Calculated properties

- trigonal Se (P3221), -1.6% biaxial strain in the (0001) plane: HSE06@PBE calculated electronic band gap 0.84 eV; vs experiment: unstrained Se (P3121): band gap 1.79 eV
- tetragonal Cd2Cu5GdLi4 (P4/mbm): PBE+U formation energy per atom -0.08 eV per atom
- SiO2 (Cc): GGA-PBEsol lattice parameter a 5.085 Å, lattice constant b 8.733 Å, unit-cell parameter c 8.384 Å, ρ 2.145 g/cm³, mean nearest-neighbour distance 1.616 Å, β angle of the conventional unit cell 91.53 deg; vs experiment: a = 18.54, b = 4.99, c = 23.83 Å (X-ray diffraction, on the paper's own axes), density 2.26 g/cm³ (low tridymite (monoclinic))
- cubic BiTlCs2F6 (Fm-3m): DFT-LDA formation energy per atom -2.56 eV per atom